monoclinic GaB3As2BiSb (space group Cm) | PET-OMat-S (machine-learned potential) | lowest optical phonon frequency at Γ (imaginary shown as negative): 55.85 cm-1
hexagonal Li5Ag (space group P-62m) | MACE-MPA-0 (machine-learned potential) | lowest optical phonon frequency at Γ (imaginary shown as negative): 117.1 cm-1
rhombohedral Y6MoO12 (space group R-3), +1.5% axial strain in the [11-20] direction | HSEsol | calculated direct band gap: 3.678 eV
ZnHgSe2 (space group Cm), +2% uniaxial strain along [001] | TPSSh | volume per atom: 26.5 Å^3/atom
CaF2 (space group Fm-3m), +1% biaxial strain in the (110) plane | HSE06 | calculated direct band gap: 9.543 eV; vs experiment: unstrained CaF2 (Fm-3m): smallest direct gap = 12.1 eV (far-UV reflectance)
tetragonal BaZn4GeSi2 (space group P4/mmm) | PBEsol | heat of formation: -0.21 eV atom⁻¹
CsRb2BiF6 (space group R3) | PBEsol | static εr: 7.0
tetragonal Ta7Pt (space group I4/mmm), -1.5% strain along [100], no Poisson relaxation | r²SCAN | mean density of states in a window of roughly ±0.2 eV centred on EF: 0.658 states/eV per atom | strain-induced change in total energy: 4.176 meV per atom | σ_uniaxial (tensile > 0): -5.217 GPa
monoclinic ordered CuZn0.5Cd0.5VO4 (space group C2/m), (001) plane strained biaxially by +3% | r²SCAN | volume per atom: 12.1 Å^3/atom
cubic Ti6PdPt (space group Pm-3), (110) plane strained biaxially by +0.75% | HSE06 | lowest optical phonon frequency at Γ (imaginary shown as negative): 124.5 cm-1
trigonal ordered Hf0.5Zr0.5Se1.5Te0.5 (space group P3m1) | rVV10 | mean density of states in a window of roughly ±0.2 eV centred on EF: 0.212 states/eV per atom
cubic Ti2MoRu (space group Fm-3m) | PBEsol | bulk resistivity at room temperature: 9.4 μΩ·cm
rhombohedral MgPb2Zn2S5 (space group R3m) | LDA (remark: doubtful: it includes the strain energy of another functional's geometry) | heat of formation: -0.76 eV atom⁻¹
monoclinic BiGaS3 (space group P21/m) | mTASK | calculated direct band gap: 2.647 eV
monoclinic Bi3SbO2S4 (space group Cm) | r²SCAN | lowest optical phonon frequency at Γ (imaginary shown as negative): 36.90 cm-1 | one-third of the trace of the high-frequency dielectric tensor: 9.927 | static refractive index n(0) averaged over directions: 3.151
tetragonal ordered Sr0.25Ca0.75S (space group P4/mmm) | PBEsol | ΘD (elastic): 419.3 K